DFT results

PBE gives TiTa₂C₃ in P-3m1, no. 164 a mass density of 11.31 g/cm^3, an average nearest-neighbour interatomic distance of 2.212 Å, a lattice parameter a of 3.141 Å, a unit cell dimension c of 7.661 Å and an average Ta-site bond length (6 nearest neighbors) of 2.226 Å.
PBE gives Pd₂Ge in P6₃/mmc, no. 194 a mass density of 10.30 g/cm^3, an average nearest-neighbour interatomic distance of 2.612 Å, a lattice parameter a of 4.319 Å, a unit cell dimension c of 5.696 Å and a d_avg (Pd site to first-shell neighbours) of 2.822 Å. When Pd2Ge (Fe2P type, P-62m) is measured, the density is 10.69 g/cm³ (X-ray density).
PBE+D3(BJ) predicts that MgPbSSe in P3m1, no. 156 has a mass density of 5.252 g/cm^3, an average nearest-neighbour interatomic distance of 2.602 Å, a lattice parameter a of 4.071 Å, a unit cell dimension c of 15.09 Å and a d_avg (Mg site to first-shell neighbours) of 2.421 Å.
PBEsol predicts that MnPd in P4/mmm, no. 123 (remark: doubtful: the run may have ended in a false, metastable or unconverged electronic or spin state) has a mass density of 9.608 g/cm^3, an average nearest-neighbour interatomic distance of 2.671 Å, a lattice parameter a of 2.773 Å, a unit cell dimension c of 3.626 Å and an average Pd-site bond length (12 nearest neighbors) of 2.705 Å. Measurements on it find a = 2.877, c = 3.585 Å (diffraction).
PBEsol predicts that Sc₄ZnMgSe₈ in F-43m, no. 216 (under biaxial strain of -2% in the (001) plane) has a mass density of 4.564 g/cm^3, an average nearest-neighbour interatomic distance of 2.533 Å, a shortest center-to-vertex distance in the Zn coordination polyhedron of 2.454 Å, a longest Zn bond length in the first coordination shell of 2.454 Å and a lattice strain perpendicular to the (001) planes of 2.500 %.
PBEsol predicts that cobalt monogermanide in Pnma, no. 62 has a mass density of 8.642 g/cm^3, an average nearest-neighbour interatomic distance of 2.313 Å, a lattice parameter a of 5.362 Å, a lattice parameter b of 3.124 Å, a unit cell dimension c of 6.037 Å and an average Co-site bond length (10 nearest neighbors) of 2.548 Å. When CoGe (Ni3Sn4 type, C2/m) is measured, the density is 8.24 g/cm³ (pycnometric).
rVV10 gives GePb₂C₂ in R3m, no. 160 a mass density of 7.549 g/cm^3, an average nearest-neighbour interatomic distance of 2.116 Å, a lattice parameter a of 3.893 Å, a unit cell dimension c of 51.38 Å and a d_avg (Pb site to first-shell neighbours) of 2.485 Å.
PBE+D3(BJ) predicts that Nb4S7Se in Cm has a mass density of 4.903 g/cm^3, an average nearest-neighbour interatomic distance of 2.472 Å, a lattice parameter a of 24.60 Å, a lattice parameter b of 3.318 Å, a unit cell dimension c of 5.747 Å and a lattice angle β of the conventional cell of 102.9 deg.
PBEsol predicts that GeHf2N4 in P21/m has a mass density of 7.919 g/cm^3, an average nearest-neighbour interatomic distance of 1.943 Å, a lattice parameter a of 7.933 Å, a lattice parameter b of 3.351 Å, a unit cell dimension c of 8.612 Å and a lattice angle β of the conventional cell of 117.2 deg.
PBEsol predicts that In₃Y₂Ag₃ in P-6m2, no. 187 has a mass density of 7.367 g/cm^3, an average nearest-neighbour interatomic distance of 2.877 Å, a lattice parameter a of 4.990 Å, a unit cell dimension c of 8.844 Å and a d_avg (Ag site to first-shell neighbours) of 3.155 Å.
PBEsol gives RuZrSr₂O₆ in I4/m, no. 87 a mass density of 6.030 g/cm^3, an average nearest-neighbour interatomic distance of 2.109 Å and a lattice parameter a of 5.627 Å.
PBE predicts that ZrSr₂CAs₄ in C2/m, no. 12 has a mass density of 5.523 g/cm^3, an average nearest-neighbour interatomic distance of 2.731 Å, a lattice parameter a of 10.98 Å, a lattice parameter b of 3.742 Å, a unit cell dimension c of 8.774 Å and a lattice angle β of the conventional cell of 105.4 deg.